DFT results

ScAg2 (I4/mmm) / r²SCAN / volume 18.6 Å³ per atom
chalcopyrite lithium aluminum telluride / r²SCAN / volume 30.2 Å³ per atom
Ba2GaGe3 (P-6m2) / r²SCAN / volume 28.0 Å³ per atom
BaSrZn (I4mm) / GGA-PBE / volume 40.4 Å³ per atom
Ra₃Ba₃Sb₂N₂ (P6̄m2) / r2SCAN+rVV10 / volume 34.1 Å³ per atom
orthorhombic Sr2Ge (Pnma) / r2SCAN+rVV10 / volume 33.1 Å³ per atom; vs experiment: volume 33.67 Å³/atom (diffraction)
Li₂PtSe₂ (Immm) / r2SCAN+rVV10 / volume 20.8 Å³ per atom
GeBrF (P2₁2₁2₁) / r2SCAN+rVV10 / volume 22.8 Å³ per atom
iridium oxide (I4/m) / r²SCAN / volume 13.3 Å³ per atom; vs experiment: IrO2 (P42/mnm): volume 10.68 Å³/atom (diffraction)
CsScTe3 (Cmcm) / r²SCAN / volume 38.8 Å³ per atom
Ti2Os3Si (P-3m1) / r²SCAN / volume 13.9 Å³ per atom
Ti₄O₅ (I4/m) / r²SCAN / volume 10.0 Å³ per atom
potassium tritelluride (C2/c) / r²SCAN / volume 38.3 Å³ per atom; vs experiment: K2Te3 (Pnma): volume 37.70 Å³/atom (diffraction)
BiMnCrTe4 (R3m) / r2SCAN+rVV10 / volume 28.2 Å³ per atom
MgZrGa2 (P4/mmm) / GGA-PBEsol / volume 17.5 Å³ per atom
Li₂MgMnO₄ (C2/m) / r2SCAN+U / volume 8.7 Å³ per atom